First-principles data

Crystal & Symmetry & Case & Functional & Remark & Result & expt. \\
\hline
ordered Zr0.5Ti0.5Si2 & Pmmn & - & r2SCAN meta-GGA & - & N(E) within ~0.4 eV of EF 0.245 states/eV per atom & - \\
Ti2RuAl3 & I-4m2 & - & r2SCAN meta-GGA & - & N(E) within ~0.4 eV of EF 0.483 states/eV per atom & - \\
Mo3ReS8 & Pmm2 & +0.5% [010] uniaxial strain & optB88-vdW & - & N(E) within ~0.4 eV of EF 0.242 states/eV per atom & - \\
ordered Hf0.5Zr0.5Ta1.5Nb0.5C3 & Cm & +0.75% [001] uniaxial strain & r2SCAN+rVV10 & - & N(E) within ~0.4 eV of EF 0.287 states/eV per atom & - \\
ordered NiSi0.25Ge0.75 & Pmn21 & +1% [001] uniaxial strain & DFT (PBEsol) & - & N(E) within ~0.4 eV of EF 0.293 states/eV per atom & - \\
ordered Ta0.75Nb0.25Ir2 & P3m1 & - & LAK & - & N(E) within ~0.4 eV of EF 0.798 states/eV per atom & - \\
Hf4Zr3N7 & R-3m & -0.5% [0001] uniaxial strain & DFT (PBEsol) & - & N(E) within ~0.4 eV of EF 0.299 states/eV per atom; E_strain 0.322 meV atom⁻¹; σ (uniaxial, tension positive) -1.710 GPa & - \\
ordered Sn0.5Si0.25Ge0.25S2 & Pmmm & - & r2SCAN meta-GGA & - & N(E) within ~0.4 eV of EF 0.129 states/eV per atom & - \\
Co3Ni2Si10 & R-3m & -1% uniaxial strain along [1-100] & DFT-LDA & - & N(E) within ~0.4 eV of EF 0.241 states/eV per atom & - \\
WReS4 & P21/m & - & LAK & - & N(E) within ~0.4 eV of EF 0.282 states/eV per atom & - \\
CoNi3Si8 & Cmmm & - & DFT (PBEsol) & - & N(E) within ~0.4 eV of EF 0.210 states/eV per atom & - \\
TiCoTe4 & P2/m & - & r2SCAN+rVV10 & - & N(E) within ~0.4 eV of EF 0.494 states/eV per atom & - \\
TiWCN & P3 & under an applied pressure of 2.5 GPa & TPSS & - & N(E) within ~0.4 eV of EF 0.350 states/eV per atom & - \\
Co2P & Pnma & +2.4% isotropic strain within the (100) plane & DFT (PBEsol) & doubtful & N(E) within ~0.4 eV of EF 0.871 states/eV per atom & - \\
hcp Sc & P63/mmc & - & DFT (PBE) & - & N(E) within ~0.4 eV of EF 1.757 states/eV per atom; G_VRH 31.77 GPa; Young's modulus E in the Hill approximation 79.77 GPa; elastic stiffness c11 100.8 GPa; elastic stiffness c12 37.64 GPa; elastic stiffness c13 27.99 GPa & shear modulus 29.1 GPa (α, close-packed hexagonal, 300 K), Young's modulus 75.2 GPa (α, hcp, 300 K), C11 99.3 GPa (295 K, measured values compiled by Hearmon), C12 39.7 GPa (295 K, measured values compiled by Hearmon), C13 29.4 GPa (α, close-packed hexagonal, single crystal, 300 K) \\
MgVPCl & P4/mmm & -2.25% isotropic strain within the (001) plane & DFT (PBE) & doubtful & N(E) within ~0.4 eV of EF 0.614 states/eV per atom & - \\